Calculated properties

Task: estimate the DFT-PBEsol result for YCuAg (C2/m).
Answer: enthalpy of formation -0.29 eV atom⁻¹

Q: What does BEEF-vdW give for Mg3NiSc4 (Im-3m)?
A: The atomic volume is 21.1 A^3/atom.

Task: estimate the DFT (r2SCAN) result for CdBiS2Br (C2/m).
Answer: density ρ 6.080 g cm⁻³, average nearest-neighbor distance ⟨dNN⟩ 2.648 Å, unit-cell edge length a 13.07 Å, b 4.030 Å, unit-cell parameter c 9.654 Å and interaxial angle β in the conventional cell 91.58 deg
In the lab, CdBiS2Br (C2/m) shows a = 12.977 Å (293.15 K, X-ray diffraction, on the paper's own axes).

Task: estimate the r2SCAN+D4 result for RbLiZnS2 (C2/c) ((100)-plane biaxial strain: +3%).
Answer: mean electronic dielectric constant ε∞ 3.998 and directionally averaged long-wavelength refractive index 2.000

Task: estimate the DFT-PBEsol result for ordered In0.6Ga0.4Sb (I-4m2) (remark: without LO-TO splitting).
Answer: highest optical phonon frequency at Γ 207 1/cm

Task: estimate the r2SCAN+D3(BJ)+SOC result for Mg2RuGa3 (R-3m) ((0001)-plane biaxial strain: -3%).
Answer: density of electronic states g(E) within roughly 0.2 eV on either side of the Fermi level 0.327 states/eV per atom, strain energy per atom 19.32 meV per atom and ⟨σ∥⟩ (tension positive) -6.875 GPa

Q: What does PET-MAD-S 1.6 (machine-learned potential) give for Pb5Se4Te (R-3m) (remark: without LO-TO splitting)?
A: The highest optical phonon frequency at Γ is 157 1/cm.

Q: What does hybrid DFT (HSE06) give for Rb4RuO4 (C2/m) (remark: without LO-TO splitting)?
A: The highest optical phonon frequency at Γ is 717 1/cm.

Task: estimate the DFT-PBEsol result for CaRhNiGe2 (I-4m2).
Answer: atomic volume 16.8 A^3/atom

Q: What does AM05 give for SrIrCoSi2 (I-4m2)?
A: The density of electronic states g(E) within roughly 0.2 eV on either side of the Fermi level is 0.356 states/eV per atom.

Q: What does DFT (LDA) give for Ni3In2Sn (P6/mmm)?
A: The density of electronic states g(E) within roughly 0.2 eV on either side of the Fermi level is 0.546 states/eV per atom.

Q: What does optB86b-vdW give for YAgAl (P-6m2)?
A: The atomic volume is 21.2 A^3/atom.